Simulation summary

r2SCAN meta-GGA run on rhombohedral ordered HgSe0.75Te0.25 (space group R3m, No. 160) (remark: without LO-TO splitting) finished: highest phonon wavenumber at q = 0 (without LO–TO splitting) = 171 cm-1
MACE-MPA-0 (machine-learned potential) run on trigonal BaCaOsO6 (space group P3, No. 143) finished: heat of formation = -2.00 eV atom⁻¹
DFT (PBEsol) run on trigonal Cs2La2SSe3 (space group P3m1, No. 156), under biaxial strain of +0.75% in the (0001) plane finished: lowest optical-branch frequency at the BZ center (negative for an imaginary mode) = 31.77 cm-1, average high-frequency dielectric constant = 5.339, isotropically averaged refractive index n(λ → ∞) = 2.311, ne − no = -0.211
HSE06 hybrid DFT run on tetragonal GeNb2GaSb2 (space group P-4m2, No. 115) finished: computed E_gap = 0.00 eV
DFT (PBEsol) run on rhombohedral MgInAlO4 (space group R3m, No. 160) finished: lowest optical-branch frequency at the BZ center (negative for an imaginary mode) = 117.9 cm-1, average high-frequency dielectric constant = 3.642, isotropically averaged refractive index n(λ → ∞) = 1.908, ne − no = -0.090
PET-OMAD-S (machine-learned potential) run on YIn2AlN4 (space group Pmm2) finished: atomic volume = 14.6 Å³/atom
optPBE-vdW run on orthorhombic GaAlB2Sb4 (space group Pmm2, No. 25), under biaxial strain of +1% in the (001) plane finished: strain energy per atom = 1.698 meV/atom, ⟨σ∥⟩ (tension positive) = 1.108 GPa
r2SCAN meta-GGA run on rhombohedral In2Al5As6Sb (space group R3m, No. 160), -2.25% (0001) biaxial strain, out-of-plane dimension fixed (remark: without LO-TO splitting) finished: highest phonon wavenumber at q = 0 (without LO–TO splitting) = 387 cm-1
r2SCAN meta-GGA run on trigonal Ba3Sb2 (tribarium diantimonide) (space group P-3m1, No. 164) finished: harmonic mean of the directional hole effective masses = 0.315 m_0
HSE06 hybrid DFT run on tetragonal PbCaF4 (space group I4_1/amd, No. 141) finished: atomic volume = 15.6 Å³/atom
HSE06 hybrid DFT run on hexagonal CoB (cobalt monoboride) (space group P-6m2, No. 187), with the lattice vectors of RuB (remark: without LO-TO splitting) finished: highest phonon wavenumber at q = 0 (without LO–TO splitting) = 418 cm-1
HSE06 hybrid DFT run on InAl3AsSb3 (space group Cm), +3% biaxial strain in the (001) plane finished: lowest optical-branch frequency at the BZ center (negative for an imaginary mode) = 47.75 cm-1
r2SCAN meta-GGA run on cubic Ca3InN (space group Pm-3m, No. 221) finished: electronic DOS in a window of about ±0.2 eV centered on the Fermi energy = 0.601 states/eV per atom, polarization-averaged intraband plasma energy = 3.794 eV, (ρλ)_avg over directions = 16.89 10⁻¹⁶ Ω m²
CHGNet 0.3.0 (machine-learned potential) run on Cs3Ag2Cl2Br3 (space group I4/mmm), -2% uniaxial strain along [110] finished: strain energy per atom = 0.982 meV/atom, uniaxial tensile stress (negative in compression) = -0.396 GPa
MS-PBEl run on PtZn2Cu (space group Cmmm) finished: atomic volume = 13.4 Å³/atom
SevenNet-l3i5 (machine-learned potential) run on trigonal Ag2ZrF6 (space group P-31m, No. 162) finished: atomic volume = 16.7 Å³/atom
rigid-ion Morse (force field) run on rutile GeO2 (space group P42/mnm), +3% shear strain between [001] and [100] finished: strain energy per atom = 4.462 meV/atom, shearing stress (τ) = 5.065 GPa
DFT (PBEsol) run on monoclinic Rb2CuAgZn2Se4 (space group C2/m, No. 12), uniaxial strain ∥ [100]: -0.8% finished: atomic volume = 25.8 Å³/atom
mBJ run on triclinic SnC2N2Se2 (space group P-1, No. 2) finished: harmonic mean of the directional hole effective masses = 0.738 m_0
r2SCAN meta-GGA run on NbTi5C6 (space group P-3m1), +1.5% uniaxial strain along [0001] (remark: without LO-TO splitting) finished: highest phonon wavenumber at q = 0 (without LO–TO splitting) = 725 cm-1
LDA (VWN) run on LiCuH (space group P4/mmm), on the lattice of LiPdH finished: electronic DOS in a window of about ±0.2 eV centered on the Fermi energy = 0.240 states/eV per atom, mean Fermi speed = 8.489 10⁵ m/s
DFT (PBEsol) run on monoclinic Ca3WO6 (tricalcium tungstate) (space group C2/m, No. 12) (remark: without LO-TO splitting) finished: highest phonon wavenumber at q = 0 (without LO–TO splitting) = 808 cm-1; vs measured: Ca3WO6 (P21/c): highest zone-centre phonon 811 cm⁻¹ (powder, Raman)
vdW-DF2 run on trigonal Al6N2P3As (space group P3m1, No. 156) finished: atomic volume = 18.4 Å³/atom
SevenNet-0 (machine-learned potential) run on trigonal BaInGeH (space group P3m1, No. 156), with the lattice vectors of SrInGeH (remark: without LO-TO splitting) finished: highest phonon wavenumber at q = 0 (without LO–TO splitting) = 821 cm-1
WC run on hexagonal KLiS (space group P6_3/mmc, No. 194) finished: atomic volume = 22.4 Å³/atom
rVV10 run on trigonal ordered ZrS0.25Se1.75 (space group P3m1, No. 156) (remark: without LO-TO splitting) finished: highest phonon wavenumber at q = 0 (without LO–TO splitting) = 296 cm-1
MS-PBEl run on cubic TaInF6 (space group Fm-3m, No. 225) finished: heat of formation = -2.77 eV atom⁻¹
PET-OMAD-S (machine-learned potential) run on tetragonal In2Ga5As7 (space group I-4m2, No. 119) finished: C44 = 41.24 GPa, νH = 0.278, Vickers hardness HV from an empirical formula = 4.733 GPa, longitudinal wave speed cL in a polycrystal = 4.348 km s⁻¹, S-wave velocity of the polycrystalline material = 2.410 km s⁻¹, Debye temperature ΘD from the average sound velocity = 276.2 K
HSE06 hybrid DFT run on rhombohedral Mg2AsH (space group R-3m, No. 166), with the lattice vectors of Mg2PH finished: computed E_gap = 2.25 eV
HSE06 hybrid DFT run on rhombohedral MgPbF6 (space group R-3, No. 148) finished: computed E_gap = 5.59 eV
HSEsol+SOC run on rhombohedral MoWO3 (space group R3c, No. 161) finished: computed E_gap = 0.00 eV
r2SCAN+rVV10 run on hexagonal TiNiAl (space group P6_3/mmc, No. 194) finished: heat of formation = -0.51 eV atom⁻¹